PET-MAD-S 1.6 (machine-learned potential) predicts that AlB2N3 [#8] has an average volume per atom of 8.6 Å³/atom. DFT (LDA) gives W2Mo2Se7Te [Pm] a theoretical maximum bandgap in the neighbourhood of the Fermi energy of 0.680 eV and a theoretical E_LUMO − E_HOMO of 0.680 eV. DFT-r2SCAN gives the (11-20) face of ScInN2 [#166] (8.2 Å film) (remark: doubtful: it includes the strain energy of another functional's geometry) a γ_surf of 2.38 J m-2. DFT-r2SCAN gives the (11-20) face of Ti3NbAl2C2 [#156] (4.6 Å film) a D(E) averaged from about 0.2 eV below to about 0.2 eV above EF of 0.679 states/eV per atom. DFT-PBE predicts that a sheet of WSSe [P3m1] (2 layers) has a conduction band minimum below the vacuum level of 3.32 eV. PET-OMat-S (machine-learned potential) gives NiAl [#166] an average volume per atom of 12.6 Å³/atom. Experimentally, NiAl (Pm-3m) has a volume of 11.96 Å³/atom (diffraction). DFT-PBE gives ZrWGe2Si2 [#38] a D(E) averaged from about 0.2 eV below to about 0.2 eV above EF of 0.362 states/eV per atom. DFT-PBE gives Sc2YN3 [#164] a D(E) averaged from about 0.2 eV below to about 0.2 eV above EF of 0.021 states/eV per atom. DFT-HSE06 predicts that the (11-20) face of Cd3S2Se [#156] (6.4 Å film) has a conduction band minimum below the vacuum level of 3.83 eV. DFT-PBEsol gives the (11-20) surface of BaS [P63/mmc] (8.7 Å film) a conduction band minimum below the vacuum level of 2.06 eV. In the lab, BaS (cubic, Fm-3m) shows an electron affinity of 0.84 eV (800 K). DFT-PBE predicts that the (11-20) face of Ti2AlN MAX phase (7.5 Å film) has a work function φ of 3.34 eV. DFT-PBE predicts that Cd2Hg3SeTe4 [#44] has a B0 of 35 GPa.